Computed values

tetragonal InAlAg2Te4 (space group I-4) (under biaxial strain of -1.6% in the (001) plane) was studied in r²SCAN, where its unit-cell edge length a equals 6.339 Å, its unit cell dimension c equals 12.74 Å, its ρ equals 5.632 g/cc, its mean nearest-neighbour distance equals 2.691 Å, its distance from aluminum to the closest atom in its first coordination shell equals 2.631 Å and its maximum distance from Al to its first-shell neighbors equals 2.631 Å. Within PBEsol, orthorhombic PtRhMo2 (space group Pmm2) (under biaxial strain of +0.8% in the (100) plane) is found to have a unit-cell edge length a of 2.747 Å, a cell parameter along the b axis of 4.457 Å, a unit cell dimension c of 4.819 Å, a ρ of 13.79 g/cc, a mean nearest-neighbour distance of 2.738 Å and a distance from molybdenum to the closest atom in its first coordination shell of 2.736 Å. O3-NaRhO2 (space group R-3m) (+3% biaxial strain in the (0001) plane) was studied in PBEsol, where its unit-cell edge length a equals 3.216 Å, its unit cell dimension c equals 14.84 Å, its ρ equals 5.919 g/cc, its mean nearest-neighbour distance equals 2.163 Å, its distance from sodium to the closest atom in its first coordination shell equals 2.407 Å and its maximum distance from Na to its first-shell neighbors equals 2.407 Å. Experimentally, unstrained NaRhO2 (R-3m) has a = 3.097, c = 15.527 Å (diffraction). rhombohedral ordered In0.5Al0.5 (space group R-3m) was studied in PBEsol, where its unit-cell edge length a equals 3.139 Å, its unit cell dimension c equals 14.76 Å, its ρ equals 5.607 g/cc and its mean nearest-neighbour distance equals 3.056 Å. Within PBEsol, tetragonal NbSF2 (space group P4/mmm) is found to have a unit-cell edge length a of 4.052 Å, a unit cell dimension c of 4.677 Å, a ρ of 3.525 g/cc, a mean nearest-neighbour distance of 2.104 Å, a distance from niobium to the closest atom in its first coordination shell of 2.026 Å and a maximum distance from Nb to its first-shell neighbors of 2.026 Å. Within r²SCAN, CuSe (space group Cmcm) is found to have a unit-cell edge length a of 3.922 Å, a cell parameter along the b axis of 7.018 Å, a unit cell dimension c of 17.14 Å, a ρ of 6.020 g/cc, a mean nearest-neighbour distance of 2.357 Å and a distance from copper to the closest atom in its first coordination shell of 2.286 Å. In the lab, CuSe (klockmannite, P63/mmc) shows a density of 5.99 g/cm³ (natural mineral). tetragonal SbTe4 (space group P4/mcc) (under biaxial strain of -1.5% in the (001) plane) was studied in PBE, where its unit-cell edge length a equals 6.376 Å, its unit cell dimension c equals 8.152 Å, its ρ equals 6.335 g/cc, its mean nearest-neighbour distance equals 2.950 Å, its distance from tellurium to the closest atom in its first coordination shell equals 2.880 Å and its maximum distance from Te to its first-shell neighbors equals 2.880 Å. CeVO4 (space group I41/amd) was studied in PBE, where its unit-cell edge length a equals 7.371 Å, its unit cell dimension c equals 6.476 Å, its ρ equals 4.815 g/cc, its mean nearest-neighbour distance equals 1.849 Å, its distance from cerium to the closest atom in its first coordination shell equals 2.403 Å and its maximum distance from Ce to its first-shell neighbors equals 2.512 Å. Experimentally, it has a = 7.398, c = 6.498 Å and a density of 4.76 g/cm³ (kusuite, tetragonal). orthorhombic CuMgCaO3 (space group Imm2) (pressurized to 12 GPa) was studied in PBEsol, where its unit-cell edge length a equals 2.939 Å, its cell parameter along the b axis equals 3.669 Å, its unit cell dimension c equals 11.39 Å, its ρ equals 4.756 g/cc, its mean nearest-neighbour distance equals 1.939 Å and its distance from copper to the closest atom in its first coordination shell equals 1.840 Å. rhombohedral MgSrOS (space group R3m) (pressurized to 4 GPa) was studied in PBE, where its unit-cell edge length a equals 3.645 Å, its unit cell dimension c equals 17.85 Å, its ρ equals 3.880 g/cc and its mean nearest-neighbour distance equals 2.477 Å. Within PBEsol, cubic SnCu4N4 (space group P-43m) is found to have a unit-cell edge length a of 4.743 Å, a ρ of 6.675 g/cc and a mean nearest-neighbour distance of 2.028 Å. Ba2NbSnO6 (space group P4/mmm) (at 12 GPa) was studied in PBEsol, where its unit-cell edge length a equals 5.708 Å, its unit cell dimension c equals 4.022 Å, its ρ equals 7.378 g/cc, its mean nearest-neighbour distance equals 2.177 Å and its mean distance between the barium site and the 12 closest atoms equals 2.851 Å. Within PBEsol, tetragonal Bi2GaTl (space group P4/mmm) (under biaxial strain of +1% in the (001) plane) is found to have a unit-cell edge length a of 4.759 Å, a unit cell dimension c of 4.913 Å, a ρ of 10.33 g/cc, a mean nearest-neighbour distance of 3.365 Å, a distance from thallium to the closest atom in its first coordination shell of 3.365 Å and a maximum distance from Tl to its first-shell neighbors of 3.420 Å. Within PBEsol, hexagonal Co3Hf3GeSi2 (space group P-6) is found to have a unit-cell edge length a of 6.245 Å, a unit cell dimension c of 3.784 Å, a ρ of 10.93 g/cc, a mean nearest-neighbour distance of 2.489 Å, a distance from cobalt to the closest atom in its first coordination shell of 2.401 Å and a maximum distance from Co to its first-shell neighbors of 3.028 Å. A sheet of Nb2WMoS6Se2 was studied in PBEsol, where its unit-cell edge length a equals 6.524 Å, its cell parameter along the b axis equals 11.30 Å, its mean nearest-neighbour distance equals 2.430 Å, its geometric thickness (center to center of the outermost atoms) equals 3.270 Å, its distance from sulfur to the closest atom in its first coordination shell equals 2.398 Å and its maximum distance from S to its first-shell neighbors equals 2.454 Å. hexagonal CoMn3ErC (space group P6/mmm) was studied in PBE, where its unit-cell edge length a equals 5.088 Å and its unit cell dimension c equals 6.831 Å.